DFT results

- tetragonal titanium tantalum silicide TiTaSi2 (P4/mmm, tetragonal): PBEsol (remark: doubtful) average band velocity magnitude at E_F 4.525 10⁵ m/s
- D022 Al3V (I4/mmm, tetragonal), +3% biaxial strain in the (001) plane, other dimensions held: PBEsol average band velocity magnitude at E_F 2.071 10⁵ m/s, strain energy per atom 25.19 meV/atom, average of the two in-plane principal stresses (tension taken as positive) 8.662 GPa
- B2 CuPd (Pm-3m): PBE average band velocity magnitude at E_F 3.776 10⁵ m/s, Drude plasma energy ħω_p averaged over directions 5.983 eV, product of resistivity and electron mean free path, averaged over directions 8.813 10⁻¹⁶ Ω m²
- LiGa2Ge (Fm-3m): SCAN (remark: doubtful) average band velocity magnitude at E_F 7.556 10⁵ m/s
- 2H-Ag: r2SCAN (remark: doubtful) average band velocity magnitude at E_F 13.76 10⁵ m/s
- cubic cobalt phosphide Co2P (Fm-3m, cubic), on the lattice of Ir2P: PBEsol average band velocity magnitude at E_F 3.432 10⁵ m/s, max. atomic spin moment m_s 0.000 Bohr magnetons, Drude plasma energy ħω_p averaged over directions 4.586 eV, product of resistivity and electron mean free path, averaged over directions 9.620 10⁻¹⁶ Ω m²
- TaCu2Ga (Fm-3m): LDA average band velocity magnitude at E_F 3.837 10⁵ m/s, Hill-averaged shear modulus G_H 30.35 GPa, Young's modulus (Voigt–Reuss–Hill average) 86.48 GPa, elastic constant C11 206.3 GPa, elastic constant C12 184.8 GPa, elastic constant C44 58.80 GPa
- anti-CdI2-type Ta2C: PBEsol (remark: doubtful) average band velocity magnitude at E_F 4.029 10⁵ m/s, Drude plasma energy ħω_p averaged over directions 3.424 eV, Drude ħω_p (ab-plane component) 3.312 eV, c-axis unscreened plasma energy 3.638 eV
- cubic La-Pb compound LaPb3 (Pm-3m, cubic): PBE (remark: doubtful) average band velocity magnitude at E_F 5.054 10⁵ m/s
- cubic ReO3 (Pm-3m): r2SCAN average band velocity magnitude at E_F 8.933 10⁵ m/s, Drude plasma energy ħω_p averaged over directions 5.860 eV, product of resistivity and electron mean free path, averaged over directions 13.00 10⁻¹⁶ Ω m² [measured: plasma energy 5.5 eV]
- LiIn (Pm-3m): PBE+D3(BJ) (remark: doubtful) average band velocity magnitude at E_F 12.42 10⁵ m/s
- nickeline (NiAs) (P63/mmc, hexagonal), +2% biaxial strain in the (0001) plane, other dimensions held: revPBE (remark: doubtful) average band velocity magnitude at E_F 4.811 10⁵ m/s
- InAlNSb (R3m): PBE+D3(BJ) (remark: doubtful) average band velocity magnitude at E_F 4.399 10⁵ m/s
- cubic V-Fe-Ga compound VFe2Ga (Fm-3m, cubic): PBEsol average band velocity magnitude at E_F 2.173 10⁵ m/s, Hill-averaged shear modulus G_H 133.3 GPa, Young's modulus (Voigt–Reuss–Hill average) 339.1 GPa, elastic constant C11 412.6 GPa, elastic constant C12 165.9 GPa, elastic constant C44 140.4 GPa
- β-Pd3Mg: LDA (remark: doubtful) average band velocity magnitude at E_F 3.652 10⁵ m/s
- B2 MoW (Pm-3m, cubic): PBEsol (remark: doubtful) average band velocity magnitude at E_F 5.947 10⁵ m/s
- alpha-NiS (P63/mmc): LDA (remark: doubtful) average band velocity magnitude at E_F 3.522 10⁵ m/s
- hexagonal close-packed Ti, -3.6% biaxial strain in the (0001) plane, other dimensions held: LDA (remark: doubtful) average band velocity magnitude at E_F 2.557 10⁵ m/s
- LuIn3 (Pm-3m): LDA (remark: doubtful) average band velocity magnitude at E_F 7.116 10⁵ m/s
- L12 Al3Sc: PBE (remark: doubtful) average band velocity magnitude at E_F 6.986 10⁵ m/s
- AuCu3-type In3Y (Pm-3m, cubic): AM05 (remark: doubtful) average band velocity magnitude at E_F 6.488 10⁵ m/s
- LaAlSi (P-6m2): r2SCAN average band velocity magnitude at E_F 4.380 10⁵ m/s, Drude plasma energy ħω_p averaged over directions 2.382 eV, Drude ħω_p (ab-plane component) 2.442 eV, product of resistivity and electron mean free path, averaged over directions 43.62 10⁻¹⁶ Ω m², resistivity–mean free path product in the basal plane 40.99 10⁻¹⁶ Ω m², ρ × λ parallel to the c axis 50.03 10⁻¹⁶ Ω m² [measured: LaAlSi (I41md): plasma energy 1.49 eV (single crystal, 295 K, infrared reflectivity)]
- B2 MgLi: r2SCAN (remark: doubtful) average band velocity magnitude at E_F 9.676 10⁵ m/s
- hcp Mg: PBE (remark: doubtful) average band velocity magnitude at E_F 10.38 10⁵ m/s